Computed values

PET-OMat-S+D3(BJ) (machine-learned potential) run on γ-diindium trisulfide (space group #164), -1% equibiaxial strain in (0001) finished: average volume per atom = 22.0 Å³/atom; vs expt.: unstrained In2S3 (R-3c): volume 21.83 Å³/atom (diffraction)
rigid-ion Morse (force field) run on MgZnO2 (space group P-4m2) finished: average volume per atom = 11.9 Å³/atom
PBE+D3 run on chalcopyrite MgSiN2 (space group I-42d) finished: average volume per atom = 10.7 Å³/atom
DFT-PBEsol run on Al1 Ga1 In2 Sb4 (space group #25), ε_[010] = -1.5%, uniaxial finished: average volume per atom = 31.5 Å³/atom
rev-vdW-DF2 run on SbBN2 (space group Cmm2) finished: average volume per atom = 12.7 Å³/atom
DFT-PBEsol run on Pb4SSe2Te (space group Cm), -0.75% biaxial strain in the (100) plane finished: average volume per atom = 28.7 Å³/atom
DFT-PBE run on C5 Hf2 Zr3 (space group #166), +1% equibiaxial strain in (10-10) finished: average volume per atom = 13.0 Å³/atom
PBE+D3(BJ) run on Mo1 S4 W1 (space group #51), pressurized to 2 GPa finished: average volume per atom = 16.8 Å³/atom
PET-OMat-S (machine-learned potential) run on scandium monoarsenide (space group #225), pressurized to 16 GPa finished: average volume per atom = 17.9 Å³/atom
DFT-PBEsol run on Co1 Si1 V1 (space group #216), ε_[001] = +3%, uniaxial finished: average volume per atom = 13.1 Å³/atom; vs expt.: unstrained Co1 Si1 V1 (Pnma): volume 12.23 Å³/atom (293 K, diffraction)
PBE+D3(BJ) run on hexagonal trisodium antimonide (space group #194), -1.5% equibiaxial strain in (0001) finished: average volume per atom = 27.1 Å³/atom; vs expt.: unstrained Na3Sb (P63/mmc): volume 29.48 Å³/atom (diffraction)
PBE+D3(BJ) run on matlockite-type BaFCl (space group P4/nmm) finished: average volume per atom = 23.5 Å³/atom; vs expt.: volume 23.25 Å³/atom (diffraction)
DFT-PBEsol run on beta-bismuth(III) fluoride, -1% equibiaxial strain in (001) finished: average volume per atom = 13.2 Å³/atom; vs expt.: unstrained BiF3 (Fm-3m): volume 12.10 Å³/atom (295 K, diffraction)
DFT (LDA) run on cubic perovskite sodium metatantalate finished: average volume per atom = 12.1 Å³/atom; vs expt.: volume 12.15 Å³/atom (diffraction)
DFT-PBE run on Ge1 N4 Si2 (space group #11) finished: average volume per atom = 11.3 Å³/atom
PBE+D4 run on Ga2 In2 P3 Sb1 (space group #38), ε_[100] = -1.6%, uniaxial finished: average volume per atom = 24.6 Å³/atom